First-principles data

compound & space group & system & theory & remark & result & experiment \\
\hline
Ti$_2$SnO$_6$ & P$\bar{3}$1m & (10$\bar{1}$0) slab, 13.0 Å film & HISS+SOC & - & calculated E$_g$ (direct) 4.412 eV & - \\
Ga$_6$AlAs$_4$Sb$_3$ & P1 & neutral antisite As on the Sb sublattice ($\mathrm{As_{Sb}}$) (site 3 of 3), 28-atom cell, from the pure elements & HSE06 & doubtful: it includes the strain energy of another functional's geometry & formation enthalpy -0.44 eV & - \\
MgSc$_6$Ir$_5$ & Immm & - & r2SCAN & - & V/N 17.1 A^3/atom & - \\
Zr4InSiC2 & P-6m2, hexagonal & neutral antisite Si on the In sublattice (Si_In), 32-atom cell & HSE06 & - & mean density of states in a window of roughly ±0.4 eV centred on E$_F$ 0.290 states/eV per atom & - \\
Ni$_2$SiO$_4$ & Fd$\bar{3}$m & - & WC & - & largest local spin magnetic moment μ$_{spin}$ 1.591 μ_B & Ni2SiO4 (Pnma): ordered moment 2.03 μB (for Ni, 2 K, neutron powder diffraction) \\
La$_2$YLuO$_6$ & P2$_1$/c & Lu-site Hf ($\mathrm{Hf_{Lu}}$), 1 in 4 & optB88-vdW & - & calculated largest energy gap near the Fermi level 4.416 eV; calculated gap between the highest occupied and lowest unoccupied levels 0.000 eV & - \\
Pb$_2$CdSnSe$_4$ & R3m & (11$\bar{2}$0) slab, 6.3 Å film & HSE06 & - & ionization energy 4.88 eV & - \\
Pd$_2$Ni$_6$N & Fm$\bar{3}$m & (111) slab, 16.9 Å film & HSE06 & - & work function Φ 5.18 eV & - \\
Ca$_5$Ge$_3$ & I4/mcm & - & HSE06 & doubtful: the average over energy may be far from the value at the Fermi level itself, and can even change the other way & mean density of states in a window of roughly ±0.4 eV centred on E$_F$ 0.391 states/eV per atom & - \\
Pt$_2$SSe$_2$Te & Cm & Te-site Sb ($\mathrm{Sb_{Te}}$) (site 2 of 2), 16.7% Sb & HSE06+D3(BJ) & - & mean density of states in a window of roughly ±0.4 eV centred on E$_F$ 0.142 states/eV per atom & - \\
Mg10LaPd2 & P-1 & neutral Pd vacancy, 26-atom cell & HSE06 & - & mean density of states in a window of roughly ±0.4 eV centred on E$_F$ 0.469 states/eV per atom & - \\
MoIr5 & C2/m & - & r²SCAN+D3(BJ)-ATM & - & V/N 14.3 A^3/atom & - \\
Ag$_2$SiSe$_3$ & P2$_1$/c & (010) slab, 3.4 Å film & HISS+SOC & - & EA 3.15 eV & - \\
Ti$_2$Sn & Pnma & (001) slab, 4.3 Å film & r2SCAN & - & surface energy γ 1.68 J/m2 & - \\
Pb4SnS2Se3 & Cm & (010) surface, 6.4 Å film & PET-OMat-S (machine-learned potential) & - & surface energy γ 0.40 J/m2 & - \\
ordered PtS$_{0.75}$Te$_{1.25}$ & P3m1 & Te-site Se ($\mathrm{Se_{Te}}$) (site 2 of 5), 1 in 20 & optB88-vdW & doubtful: it includes the strain energy of another functional's geometry & energy of substitution -0.13 eV & - \\